DFT results

DFT-r2SCAN gives CaCdGe2As4 in P1 a calculated smallest direct gap of 0.574 eV.
DFT-PBEsol predicts that CrFe3Te4 (chromium iron telluride) in P-43m (-3% biaxial strain in the (001) plane) has a net magnetic moment of 0.9 μB per atom.
PET-MAD-S 1.6+D3(BJ) (machine-learned potential) predicts that ordered W0.5Mo0.5S0.5SeTe0.5 in P3m1 (+2% biaxial strain in the (0001) plane, other dimensions held) has an energy relative to the unstrained cell of 10.42 meV/atom and a mean in-plane stress, positive in tension of 3.848 GPa.
WC predicts that intermetallic BaSr4La4 in I4/mmm (remark: doubtful: it includes the strain energy of another functional's geometry) has a formation energy of 0.1 eV per atom.
DFT-r2SCAN gives ordered Hf0.2Zr0.8N in I4/mmm (-1.2% biaxial strain in the (001) plane) a density of states within about 0.2 eV of the Fermi level of 0.306 states/eV per atom, an energy relative to the unstrained cell of 6.923 meV/atom and a mean in-plane stress, positive in tension of -8.069 GPa.
DFT-PBEsol gives Ag3VSe4 (silver vanadium selenide) in P-42m a density of 6.099 g/cm³ and a mean distance to the nearest neighbour of 2.446 Å.
SevenNet-l3i5+D3(BJ) (machine-learned potential) predicts that ordered InSb0.5As0.5 in P-4m2 (+0.5% uniaxial strain along [110]) has a volume of 32 Å³ per atom.
DFT-r2SCAN gives Sr4TiCoO8 in Cmmm (at 12 GPa) (remark: doubtful: the cells may be in different spin or electronic states, so their differences needn't come from the stated change) a density of 5.727 g/cm³, a mean distance to the nearest neighbour of 2.028 Å and a change in volume of -7.253 %.
r2SCAN+rVV10 predicts that MnGa2SbO8 in Cmmm has a calculated band gap of 0.0 eV.
HISS predicts that intermetallic AgAuIn4 in Pmma has a calculated band gap of 0.0 eV.
PET-OMat-S (machine-learned potential) predicts that intermetallic PtAg6 in I4/mmm has a volume of 17 Å³ per atom.
DFT (LDA) gives ordered CdS0.25Se0.75 in Pmm2 a mean electron effective mass of 0.04 electron masses.
DFT-r2SCAN predicts that Ca2GaSe4 in P21/c has a bulk modulus of 33 GPa.
DFT-PBEsol predicts that K4Ag3AuZr2S8 in C2 (-0.8% uniaxial strain along [001]) has an energy relative to the unstrained cell of 0.166 meV/atom and a uniaxial stress, positive in tension of -0.265 GPa.
DFT-HSE06 predicts that NaAlO2 in P63/mmc has a mean electron effective mass of 0.43 electron masses.
DFT-r2SCAN gives intermetallic Ti5W4 in I4/mmm a density of 10.98 g/cm³, a mean distance to the nearest neighbour of 2.696 Å, a lattice constant a of 9.623 Å, a lattice constant c of 3.183 Å and a mean distance from the Ti site to its first shell of neighbours of 2.956 Å.
HSEsol gives intermetallic TiIr5 in F-43m a density of states within about 0.2 eV of the Fermi level of 0.821 states/eV per atom.
PET-OMat-S (machine-learned potential) predicts that Sr3MnN3 in P63/m (+0.5% biaxial strain in the (0001) plane) has an energy relative to the unstrained cell of 0.163 meV/atom and a mean in-plane stress, positive in tension of 0.255 GPa.
r2SCAN+D4 gives As2SSe2 in C2/m (at 0.5 GPa) a volume of 23 Å³ per atom.
SevenNet-l3i5 (machine-learned potential) predicts that intermetallic AgZn5Ga4 in R-3m has a formation energy of 0.0 eV per atom.
optB88-vdW gives intermetallic TaIr3Ga2 in P4/mmm (at 5 GPa) a calculated band gap of 0.0 eV.
DFT-r2SCAN gives ordered Rb1.5K0.5ZnPb in Pm (-2.25% biaxial strain in the (001) plane) a hole mass (harmonic mean over directions) of 1.321 m_e, an energy relative to the unstrained cell of 1.563 meV/atom and a mean in-plane stress, positive in tension of -0.249 GPa.
DFT-PBEsol predicts that Ti3V3C4 (titanium vanadium carbide) in P3m1 has a net magnetic moment of 0.1 μB per atom.
DFT-PBEsol predicts that intermetallic Nb6Cr in C2/m (+3% biaxial strain in the (010) plane) has a volume of 17 Å³ per atom.
SCAN+rVV10 predicts that MgAl2SiO6 in R3 (remark: doubtful: it includes the strain energy of another functional's geometry) has a formation energy of -3.3 eV per atom.
DFT-PBEsol predicts that intermetallic Ta4VW in Pmma has a density of states within about 0.4 eV of the Fermi level of 1.214 states/eV per atom and an energy relative to the Pmmm order of -3.325 meV/atom.
When BaTiO3 (R3m) is measured, the volume is 12.85 Å³/atom (diffraction). rigid-ion Morse (force field) gives rhombohedral BaTiO3 in R3m (remark: doubtful) a volume of 13 Å³ per atom.
PET-MAD-S 1.6 (machine-learned potential) predicts that Cu2BiSbS2Cl4 in Amm2 has a shear modulus (Hill average) of 19.62 GPa, a Young's modulus (Hill average) of 50.50 GPa, a Poisson's ratio (Hill average) of 0.287, a longitudinal speed of sound in a polycrystal of 3.610 km/s, a transverse speed of sound in a polycrystal of 1.972 km/s and an elastic Debye temperature of 234.2 K.
DFT-r2SCAN predicts that Ba3AsClBr2 in P4/mmm (on the lattice of Sr3AsClBr2) has a bulk modulus of 57 GPa.
DFT-r2SCAN gives ordered Cd0.2Zn0.8O in Immm (remark: doubtful) a hole mass (harmonic mean over directions) of 1.045 m_e.
DFT (LDA) predicts that Cs2AgGeBr5Cl in I4mm has a formation energy of -1.5 eV per atom.
SG4 gives LaAg2Cd2 in I4/mmm a volume of 23 Å³ per atom.